DFT results

We ran PBE+D3(BJ) on wurtzite AlN (No. 186) ((11$\bar{2}$0) in-plane biaxial strain of -3%) and found that its elastic strain energy is 21.90 meV/atom and its average in-plane stress (tensile positive) is -11.07 GPa. We ran PBE on monoclinic ordered Hf$_{0.25}$Ti$_{0.75}$Ge$_{0.5}$Si$_{1.5}$ (No. 3) and found that its a-axis lattice constant is 4.927 Å, its unit cell dimension b is 8.461 Å, its lattice constant c is 5.019 Å, its density ρ is 5.790 g/cc, its average nearest-neighbor distance is 2.596 Å and its β (conventional cell) is 119.3 deg. Experiment gives ZnTe (zincblende, F-43m) a bulk modulus of 52 GPa (powder, high-pressure XRD). When wurtzite ZnTe (P63mc) is calculated with PBEsol, the bulk modulus B is 52 GPa. We ran r²SCAN on tetragonal Sr$_3$Zr$_2$O$_7$ (No. 139) and found that its calculated min. direct gap is 3.966 eV.